wurtzite MgS (P63mc), neutral Mg vacancy, 36-atom cell; DFT-r2SCAN; mean radial shift ⟨Δr⟩ of the defect's first neighbours (negative if inward): 0.062 angstrom; maximum change in position of a host atom: 0.089 angstrom
CrReO4 (P-43m, No. 215); optB88-vdW; maximum atom-resolved spin moment: 3.900 μB; vs experiment: CrReO4 (C2/m): ordered moment = 1.91 μB (for Cr, 2 K, neutron powder diffraction)
Si7C (P-43m), neutral Si-on-C antisite, 32-atom cell; DFT-r2SCAN; mean radial shift ⟨Δr⟩ of the defect's first neighbours (negative if inward): 0.348 angstrom; maximum change in position of a host atom: 0.348 angstrom
gold, (111) film, about 7 Å thick, with Fe for the outermost Au; DFT-PBE; electron work function: 4.40 eV